{"compound": "Gd₃Pd₇P₄", "space_group": "C2/m", "method": "r2SCAN meta-GGA", "volume [Å³ per atom]": 16.9, "lab value": "volume 16.67 Å³/atom (293 K, diffraction)"}
{"compound": "Ca₂P₂Se₆", "space_group": "P2₁/c", "method": "r2SCAN+rVV10", "volume [Å³ per atom]": 24.7, "lab value": "volume 24.90 Å³/atom (diffraction)"}
{"compound": "V2ZnGaN", "space_group": "P3m1", "system": "no spin", "method": "r2SCAN meta-GGA", "volume [Å³ per atom]": 12.3}
{"compound": "Rb₂Zn₃O₄", "space_group": "C2/c", "method": "r2SCAN+rVV10", "volume [Å³ per atom]": 15.2}